First-principles data

At the DFT (r2SCAN) level, S2V in Pbcn (remark: doubtful: it includes the strain energy of another functional's geometry) shows a formation energy per atom of -0.92 eV per atom.
At the vdW-DF level, MoPt2-type VPt2 in Immm (remark: doubtful: it includes the strain energy of another functional's geometry) shows a formation energy per atom of -0.48 eV per atom. Experiment gives it a formation enthalpy of -111.6 kJ/mol (direct synthesis calorimetry at 1473 K).
At the DFT-PBE level, Ge2O8SiSn in Pmmm (remark: doubtful: it includes the strain energy of another functional's geometry) shows a formation energy per atom of -1.72 eV per atom.
According to r²SCAN+rVV10, N4Sc3Ti in Pm-3m (remark: doubtful: it includes the strain energy of another functional's geometry) has a formation energy per atom of -2.21 eV per atom.
According to DFT-PBEsol, CGe3 in P3m1 has a formation energy per atom of 0.56 eV per atom.
At the rSCAN level, CIn2O in R3m (remark: doubtful: it includes the strain energy of another functional's geometry) shows a formation energy per atom of -0.21 eV per atom.
At the PBE+D3(BJ) level, AlAs2Ga2Sb in P3m1 shows a formation energy per atom of -0.25 eV per atom.
At the DFT-PBEsol level, BiKNb2O6 in Amm2 shows a formation energy per atom of -2.23 eV per atom.
At the PET-MAD-S 1.6 (machine-learned potential) level, AsGa2InP2 in Cm shows a formation energy per atom of -0.44 eV per atom.
According to DFT (LDA), B3N2P in C2/m has a formation energy per atom of -0.82 eV per atom.
According to PBE+D3(BJ), AuCK5Se in R3m (remark: doubtful: it includes the strain energy of another functional's geometry) has a formation energy per atom of 0.02 eV per atom.
According to DFT (r2SCAN), AuHgSn8 in C222 (remark: doubtful: it includes the strain energy of another functional's geometry) has a formation energy per atom of 0.11 eV per atom.